First-principles data

## CaMgS2 in R-3m
HSE results
formation enthalpy: -1.9 eV per atom

## B2Ba3O12Ti3 in P-62m
r²SCAN results
formation enthalpy: -3.2 eV per atom

## marcasite CrSb2
r²SCAN results
formation enthalpy: -0.1 eV per atom

## O6Sr3W in R-3
HSE results
formation enthalpy: -2.8 eV per atom

## FeIr17Mg36 in P4/mmm, without spin polarization
r²SCAN results
formation enthalpy: -0.3 eV per atom

## RhSb3 in Im-3
r²SCAN results
formation enthalpy: -0.4 eV per atom
measured: formation enthalpy -140 kJ/mol (give or take 0.022, by direct synthesis calorimetry)

## CeGaNi2 in Pnma
r²SCAN+rVV10 results
formation enthalpy: -0.5 eV per atom

## Cd2SiTe4 in I-4
r²SCAN results
formation enthalpy: -0.4 eV per atom

## TaNb3Ni2 in Fmm2
r²SCAN results
formation enthalpy: -0.2 eV per atom

## CuInGeS4 in I-4
r²SCAN+rVV10 results
formation enthalpy: -0.5 eV per atom

## AgSr in Pnma
r²SCAN+rVV10 results
formation enthalpy: -0.3 eV per atom

## BiO6SbW in C2
r²SCAN+rVV10 results
formation enthalpy: -1.9 eV per atom

## Ag3MgSn in Cmcm
r²SCAN results
formation enthalpy: -0.1 eV per atom

## Bi12CuIn3O28 in C2
r²SCAN results
formation enthalpy: -1.2 eV per atom

## KCdCl3 in Pnma
HSE06+D3 results
formation enthalpy: -1.7 eV per atom
measured: formation enthalpy -844.7 kJ/mol (298 K, quoted from Glushko's handbook)

## CsMo3Cl7 in P-31c
r²SCAN+U+rVV10 results
formation enthalpy: -1.1 eV per atom

## Ti2SnO6 in P42/mnm
r²SCAN+rVV10 results
formation enthalpy: -2.9 eV per atom

## antimonselite (Sb2Se3)
r²SCAN+rVV10 results
formation enthalpy: -0.3 eV per atom
measured: formation enthalpy -128.7 kJ/mol, or -0.2668 eV/atom (298.15 K, weighted average of two determinations, calorimetry)

## LaO4Ta in P4/nbm
HSE results
formation enthalpy: -3.3 eV per atom

## CaO3Pt in Cmcm
r²SCAN results
formation enthalpy: -1.8 eV per atom

## CuLaPd in P-6m2
r²SCAN results
formation enthalpy: -0.6 eV per atom

## Al6HfTa in P4/mmm
GGA-PBEsol results
formation enthalpy: -0.4 eV per atom

## Pd5V4 in I4/mmm
r²SCAN results
formation enthalpy: -0.2 eV per atom

## La2NiRh in Amm2
r²SCAN results
formation enthalpy: -0.5 eV per atom